Calculated properties

NiCuF<sub>5</sub> (space group P-1, triclinic) by r2SCAN+U → mass density 4.74 g cm⁻³, decomposition energy (negative if stable) 23 meV per atom
In<sub>2</sub>ZnEu<sub>2</sub>Li (space group P-6m2, hexagonal) by r2SCAN meta-GGA → average volume per atom 26 Å3/atom
AuTlCl<sub>2</sub> (space group C2/m, monoclinic) by HSE06 hybrid DFT → calculated VBM–CBM gap 3.6 eV
VAlBeO<sub>4</sub> (space group C2/m, monoclinic) by DFT (PBE) → largest local moment 1.44 μB, spontaneous magnetization 0.00 T, absolute value of the spin polarization at E<sub>F</sub> 0.0 %, energy change from FM to the most stable non-FM ordering -2 meV per magnetic atom
AsO<sub>2</sub>F (space group P-1, triclinic) by r2SCAN+D4 → ΔE<sub>f</sub> -1.6 eV atom⁻¹
FeNaPO<sub>4</sub> (space group Cmcm, orthorhombic) by r2SCAN+U → mass density 3.72 g cm⁻³; vs lab value: FeNaPO4 (maricite, Pnma): density = 3.66 g/cm³ (measured specific gravity, natural mineral)
BaNd<sub>2</sub>FeO<sub>5</sub> (space group I4/mcm) by r2SCAN+U → first-stage gravimetric O<sub>2</sub> release capacity 2.8 %
ScCoP (space group Pnma) by r2SCAN meta-GGA → average volume per atom 14 Å3/atom
SrO (space group P6<sub>3</sub>/mmc, hexagonal) by HSE06 hybrid DFT → magnetic moment 0.0 μ_B/atom
RbIF<sub>6</sub> (space group R-3, rhombohedral) by DFT (PBE) → average volume per atom 19 Å3/atom
SnCaO<sub>3</sub> (space group Cmcm, orthorhombic) by HSE06 hybrid DFT → calculated VBM–CBM gap 4.3 eV; vs lab value: SnCaO3 (Pnma): band gap = 4.6 eV (powder, diffuse reflectance)
K4PtSe5 (space group Pmm2), no spin by r2SCAN+rVV10 → average volume per atom 27 Å3/atom
BeFe (space group P4/mmm, tetragonal) by r2SCAN meta-GGA → average volume per atom 10 Å3/atom
OsMg<sub>2</sub>LiH<sub>5</sub> (space group Cmc2<sub>1</sub>, orthorhombic) by r2SCAN meta-GGA → magnetic moment 0.0 μ_B/atom
KSH (space group P2<sub>1</sub>/m, monoclinic) by r2SCANh → ΔE<sub>f</sub> -0.9 eV atom⁻¹; vs lab value: KSH (R-3m): formation enthalpy = -63.31 kcal/mol
V<sub>3</sub>O<sub>4</sub> (space group I4<sub>1</sub>md, tetragonal) by r2SCAN+U → mass density 4.77 g cm⁻³, decomposition energy (negative if stable) -9 meV per atom
LiBO2 (space group I-42d), compare: mixture by DFT (PBEsol) → GGA-PBEsol atomic volume 7.15 Å3/atom, E<sub>f</sub> (PBEsol) -2.468 eV atom⁻¹; vs lab value: LiBO2 (P21/c): volume = 9.26 Å³/atom (diffraction), formation enthalpy = -246.7 kcal/mol (298 K)
Co<sub>2</sub>MnB (space group Pna2<sub>1</sub>, orthorhombic) by r2SCAN meta-GGA → average volume per atom 10 Å3/atom
Sn<sub>2</sub>Ni<sub>2</sub>ZrLu (space group R3m, rhombohedral) by r2SCAN meta-GGA → magnetic moment 0.0 μ_B/atom
InK<sub>3</sub>As<sub>2</sub> (space group Ibam, orthorhombic) by r2SCAN+rVV10 → mass density 3.21 g cm⁻³, decomposition energy (negative if stable) -24 meV per atom, cohesive energy (E<sub>coh</sub>) 2.53 eV atom⁻¹
BeLiNaO<sub>2</sub> (space group Pbcm, orthorhombic) by r2SCAN+rVV10 → ΔE<sub>f</sub> -2.2 eV atom⁻¹
Sn<sub>2</sub>MnLi<sub>4</sub>O<sub>7</sub> (space group C2/c, monoclinic) by r2SCAN+U → calculated direct band gap 1.69 eV
FeCsF<sub>3</sub> (space group C2/c, monoclinic) by HSE06 hybrid DFT → spin-alignment-induced bandgap narrowing in HSE06 0.02 eV, HSE06 energy gap of the FM spin configuration 3.45 eV
cubic perovskite CdTlF<sub>3</sub> by HSEsol → calculated direct band gap 5.40 eV, mass density 7.38 g cm⁻³, decomposition energy (negative if stable) 8 meV per atom; vs lab value: density = 7.309 g/cm³ (perovskite (cubic), 298 K, X-ray)